- HfVSe3Te (P3m1, #156): rVV10+SOC total magnetic moment per atom 0.20 μB per atom
- Fe3PbSn2 (P6/mmm): GGA-PBEsol (remark: not the ground state) total magnetic moment per atom 0.93 μB per atom
- Co5As (Cmmm): rMS-RPBEl total magnetic moment per atom 1.11 μB per atom
- SnVSe2Te2 (P3m1, #156): LDA total magnetic moment per atom 0.12 μB per atom
- CeZrPd2Sb2 (C2/m), -3% uniaxial strain along [11-20]: HSE total magnetic moment per atom 0.00 μB per atom
- W3Mn (Cmmm, #65): LDA total magnetic moment per atom 0.37 μB per atom
- MnNbAl (P63/mmc, #194): LDA total magnetic moment per atom 0.67 μB per atom
- NdTeF (Cmme, #67): B1WC total magnetic moment per atom 0.00 μB per atom
- NbVRh4Sn2 (Cmmm, #65): r²SCAN+SOC (remark: not the ground state) total magnetic moment per atom 0.28 μB per atom
- CdCrSn (P4/nmm, #129): TASK total magnetic moment per atom 0.00 μB per atom
- ScVO2Cl2 (Pmm2, #25): LDA total magnetic moment per atom 0.33 μB per atom
- La2CoIrGe2 (P-4m2, #115): r²SCAN+rVV10 total magnetic moment per atom 0.10 μB per atom
- Ru3Mo3N4 (P4mm): vdW-DF-cx total magnetic moment per atom 0.05 μB per atom
- Ni5Ge (Cmmm, #65): vdW-DF-cx+SOC total magnetic moment per atom 0.11 μB per atom
- vanadium(IV) telluride (R3m, #160), keeping the TaTe2 lattice: r²SCAN total magnetic moment per atom 0.34 μB per atom
- RuTiAl (I4mm, #107), +6.75% shear, axes [110] and [001]: HSE total magnetic moment per atom 0.33 μB per atom
- Hf2CrN3 (Immm, #71), ε_biax = +1.5% in the (001) plane, all other strains zero: HSE total magnetic moment per atom 0.50 μB per atom
- Y3LuCo4C4 (I-42m, #121): GGA-PBEsol total magnetic moment per atom 0.11 μB per atom
- chromium diselenide (Pa-3, #205): HISS total magnetic moment per atom 0.67 μB per atom
- EuMg2Ag (Cmcm, #63): r²SCAN total magnetic moment per atom 1.83 μB per atom
- VFe3Se4 (P-43m, #215): vdW-DF-cx total magnetic moment per atom 1.11 μB per atom
- MnGa (P213, #198), under an applied pressure of 5 GPa: HSE total magnetic moment per atom 1.77 μB per atom
- γ′-Ni3Ga: r²SCAN total magnetic moment per atom 0.24 μB per atom; vs measured: Ni3Ga (Pm-3m): saturation moment per atom = 0.029 μB (doped with 0.1 at.% Fe; printed per Fe atom, magnetization)
- Ba2TiMnSe6 (P-3m1, #164), +2.25% (0001) biaxial strain: GGA-PBEsol (remark: not the ground state) total magnetic moment per atom 0.28 μB per atom
- EuIrCuZn (R3m): GGA-PBEsol total magnetic moment per atom 1.72 μB per atom
- Dy2CN2O2 (P-3m1, #164), keeping the La2CN2O2 lattice: GGA-PBEsol total magnetic moment per atom 1.43 μB per atom
- nickelous oxide (R-3m, #166), uniaxial strain ∥ [11-20]: -1.5%: DD-PBE0 total magnetic moment per atom 0.00 μB per atom
- TiFeCoSi (F-43m, #216), -0.75% (001) biaxial strain: r²SCAN total magnetic moment per atom 0.25 μB per atom; vs measured: unstrained TiFeCoSi (F-43m): saturation moment per atom = 0.3108 μB (magnetometry)
- BaMnSn (P4/nmm, #129): PBEsol+SOC total magnetic moment per atom 0.00 μB per atom
- CsKFeGeTe4 (I222): LDA total magnetic moment per atom 0.50 μB per atom
- Pr2Sn2O5S2 (I4/mmm, #139), keeping the Pr2Ti2O5S2 lattice: PBEsol+SOC total magnetic moment per atom 0.35 μB per atom
- PrGaSe2 (Pm): HISS total magnetic moment per atom 0.50 μB per atom